{"compound": "ZrSi5N8", "space_group": "I-4", "system": "neutral Zr-on-Si antisite (site 2 of 2), 28-atom cell", "method": "GFN1-xTB (tight binding)", "calculated largest spacing between adjacent energy levels near the Fermi level [eV]": 1.571, "calculated energy of the lowest unoccupied state relative to the highest occupied state [eV]": 1.571}
{"compound": "TaNb₂N₃", "space_group": "P6̄m2", "system": "Va_Ta⁰ defect, 24-atom simulation cell", "method": "DFT (PBEsol)", "electronic DOS in a window of about ±0.4 eV centered on the Fermi energy [states/eV per atom]": 0.277}
{"compound": "RbKAl₂F₈", "space_group": "Cmmm", "system": "Ge_Al defect, on 1 of 4 sublattice sites", "method": "DFT (r2SCAN)", "net μ_spin per cell [Bohr magnetons]": 1, "highest spin magnetic moment among all atomic sites [Bohr magnetons]": 0.241}
{"compound": "Al₂NP(112̄0) surface", "space_group": "P3m1", "system": "film 7.0 angstroms in thickness", "method": "hybrid DFT (HSE06)", "VBM depth below vacuum [eV]": 5.76}
{"compound": "In₂GaAlP₄(112̄0) surface", "space_group": "P3m1", "system": "film 10.1 angstroms in thickness", "method": "HSE06@PBE", "electron affinity χ [eV]": 3.63}
{"compound": "InGa2Se3", "space_group": "Cm", "method": "r2SCAN+D3(BJ)", "V/N [Å³/atom]": 26.1}
{"compound": "Ga₂PAs", "space_group": "C2/m", "observed": "GaP0.5As0.5 (alloy, F-43m): smallest direct gap = 2.04 eV (polycrystal, 1e+17 carriers per cm³, 300 K, electroreflectance)", "method": "GLLB-SC", "calculated minimum direct band gap [eV]": 1.108}
{"compound": "Cs₂SnI₆ double perovskite(111) surface", "system": "film 20.9 angstroms in thickness", "method": "PBE0@PBE", "calculated minimum direct band gap [eV]": 1.837}
{"compound": "MgInPt₂Zn₂", "space_group": "Imm2", "method": "DFT (PBE)", "remark": "doubtful: it includes the strain energy of another functional's geometry", "E_mix (ref. MgPtZn and InPtZn, both Imma) [meV atom⁻¹]": -31.17}
{"compound": "tetragonal FeTe", "space_group": "P4/nmm", "system": "nanosheet, thickness of 2 layers", "method": "rev-vdW-DF2", "mean nearest-neighbour distance [Å]": 2.559, "height difference Δz between the highest and lowest atoms [Å]": 10.25, "mean interlayer distance [Å]": 6.554}
{"compound": "InBPAs", "space_group": "P3m1", "system": "S_As defect, on 1 of 9 sublattice sites", "method": "DFT (PBEsol)", "cell parameter a [Å]": 3.762, "c-axis lattice parameter [Å]": 6.339, "average distance from the dopant site to its 3 nearest neighbors [Å]": 2.470, "volume change per atom [%]": 1.831}
{"compound": "Nb3CN2", "space_group": "Immm", "system": "(001) surface, 9.5 Å film", "method": "DFT (PBE)", "mean nearest-neighbour distance [Å]": 2.138, "distance between the top and bottom atomic planes of the slab [Å]": 7.804, "smallest interatomic separation [Å]": 2.058}
{"compound": "L10 PdPt(110) surface", "system": "film 17.5 angstroms in thickness", "method": "r2SCAN+rVV10", "electronic DOS in a window of about ±0.2 eV centered on the Fermi energy [states/eV per atom]": 1.769}
{"compound": "InGaPAs(112̄0) surface", "space_group": "R3m", "system": "film 6.2 angstroms in thickness", "method": "HSE06@PBE", "electron affinity χ [eV]": 4.39}
{"compound": "LuTiO₃Cl(100) surface", "space_group": "C2/m", "system": "film 14.3 angstroms in thickness", "method": "DFT (PBE)", "surface energy σ [J m⁻²]": 0.91}
{"compound": "hexagonal Pd2Ge", "space_group": "P-62m", "system": "(10-10) surface, 17.4 Å film", "method": "DFT (r2SCAN)", "electronic DOS in a window of about ±0.2 eV centered on the Fermi energy [states/eV per atom]": 0.252}
{"compound": "GaAl₄P₅", "space_group": "I4̄", "method": "SevenNet-0 (machine-learned potential)", "C44 [GPa]": 38.38}
{"compound": "vacancy-ordered double perovskite Rb₂TiCl₆", "space_group": "Fm3̄m", "method": "WC", "calculated minimum direct band gap [eV]": 2.116}
{"compound": "BN", "space_group": "P6̄m2", "observed": "BN (phase not stated): formation enthalpy = -251 kJ/mol (298 K, fluorine bomb calorimetry)", "method": "DFT-LDA", "formation energy from the elements [eV per atom]": -1.57}
{"compound": "Ru₂GeSi(001) surface", "space_group": "P2₁", "system": "film 14.5 angstroms in thickness", "method": "DFT (PBE)", "mean nearest-neighbour distance [Å]": 2.415, "distance between the top and bottom atomic planes of the slab [Å]": 13.57, "smallest interatomic separation [Å]": 2.336}
{"compound": "BiSbSeTe₂", "space_group": "P2/m", "system": "nanosheet, thickness of 3 layers", "method": "PBE+D3(BJ)", "remark": "doubtful: the gap is so narrow that the bands may be inverted", "electron effective mass m* [m₀]": 0.08}
{"compound": "t-Te(0001) surface", "system": "film 4.0 angstroms in thickness", "observed": "Te (A8, P3121): work function = 4.76 eV (photoelectric)", "method": "PBEsol+SOC", "workfunction [eV]": 4.24}
{"compound": "mackinawite (FeS)", "space_group": "P4/nmm", "system": "Sb_Fe defect, on 1 of 16 sublattice sites", "method": "rVV10", "remark": "doubtful", "cell parameter a [Å]": 3.665, "c-axis lattice parameter [Å]": 5.173, "average distance from the dopant site to its 4 nearest neighbors [Å]": 2.598, "volume change per atom [%]": 5.873}
{"compound": "ZrTi₃Te₄P₂", "system": "Va_Ti⁰ defect (site 2 of 3) in a sheet, 20-atom simulation cell", "method": "DFT (PBEsol)", "workfunction [eV]": 4.97}
{"compound": "Zn₂NCl", "space_group": "R3m", "system": "nanosheet, thickness of 3 layers", "method": "PBE+D3(BJ)", "cleaving energy [J m⁻²]": 0.37}
{"compound": "MgCdIn₄O₈", "space_group": "F4̄3m", "method": "DFT (PBE)", "remark": "doubtful", "orientationally averaged effective hole mass (harmonic average) [m₀]": 6.595}
{"compound": "Al₃Zn(111) surface", "space_group": "Pm3̄m", "system": "film 13.9 angstroms in thickness", "method": "DFT (PBEsol)", "remark": "doubtful", "electronic DOS in a window of about ±0.2 eV centered on the Fermi energy [states/eV per atom]": 0.340}
{"compound": "CsCl-type KI(110) surface", "system": "film 12.3 angstroms in thickness", "observed": "KI (Fm-3m): electron affinity = 1.2 eV", "method": "r2SCAN+D4", "electron affinity χ [eV]": 1.53}
{"compound": "WMoSi₄(100) surface", "space_group": "Cmmm", "system": "film 9.0 angstroms in thickness", "method": "DFT-LDA", "surface energy σ [J m⁻²]": 2.56}
{"compound": "D019 Ni₃Sn", "observed": "formation enthalpy = -93.8 kJ/mol", "method": "DFT-LDA", "remark": "doubtful: it includes the strain energy of another functional's geometry", "formation energy from the elements [eV per atom]": -0.16}
{"compound": "InAlO₃", "space_group": "Imma", "method": "SevenNet-l3i5+D3(BJ) (machine-learned potential)", "formation energy from the elements [eV per atom]": -2.30}
{"compound": "SnSSe", "space_group": "P2₁/m", "system": "nanosheet, thickness of 2 layers", "method": "r2SCAN+D3(BJ)", "electron affinity χ [eV]": 5.22}